Calculated properties

Compound; Space group; Theory; Remark; Result; observed
V2CoGa; Immm; MACE-MPA-0 (machine-learned potential); doubtful: it relaxed to a cell whose proportions differ from the given one's by over 8%; bulk modulus B 172 GPa; -
C6H6S6; P21/c; HSE06+D3; -; atomic volume 14 A^3/atom; volume 13.81 Å³/atom (293 K, diffraction)
Nb2VS2Se4; P3m1; rev-vdW-DF2; -; atomic volume 21 A^3/atom; -
ordered Mg0.25Hg0.25Zn0.5Te; Amm2; LAK; doubtful: it includes the strain energy of another functional's geometry; formation energy from the elements -0.5 eV atom⁻¹; -